Computed values

When MoWS4 (space group P-3m1, No. 164) is calculated with r²SCAN+rVV10, the theoretical smallest direct gap is 1.605 eV. In the lab, MoWS4 (alloy, P63/mmc) shows a smallest direct gap of 1.85 eV (photoluminescence). When Pb3Sr (space group Pm-3m, No. 221) (-2% biaxial strain in the (001) plane) is calculated with PBEsol, the volume is 29.5 Å³/atom. Measurements on unstrained Pb3Sr (P4/mmm) find a volume of 30.84 Å³/atom (diffraction). We ran r²SCAN on a sheet of SnS (remark: doubtful: it relaxed to a cell whose proportions differ from the given one's by over 8%; without LO-TO splitting) and found that its top optical phonon is 314 cm-1. When InMg3 (space group Pm-3m, No. 221) (on the lattice of Ag3In) is calculated with PBEsol, the density of states within about 0.2 eV of the Fermi level is 0.348 states/eV per atom, the mean Fermi velocity is 9.941 10⁵ m/s, the Drude plasma energy (mean over directions) is 7.929 eV and the resistivity times mean free path, ρλ (mean over directions) is 8.806 10⁻¹⁶ Ω m². We ran MACE-MPA-0 (machine-learned potential) on AlZr4N3 (space group P6_3/mmc, No. 194) and found that its volume is 14.4 Å³/atom. We ran MACE-MPA-0 (machine-learned potential) on Ru3Ta (space group Pm-3m, No. 221) and found that its volume is 15.0 Å³/atom. When Sc2LuLaO6 (space group P-3m1, No. 164) is calculated with LAK, the hole mass (harmonic mean over directions) is 2.053 m_e. When W2NbZrN4 (space group Pmm2, No. 25) (-1% biaxial strain in the (001) plane) is calculated with r²SCAN, the longest distance from N to its first shell of neighbours is 2.275 Å and the strain normal to the (001) plane is 0.693 %.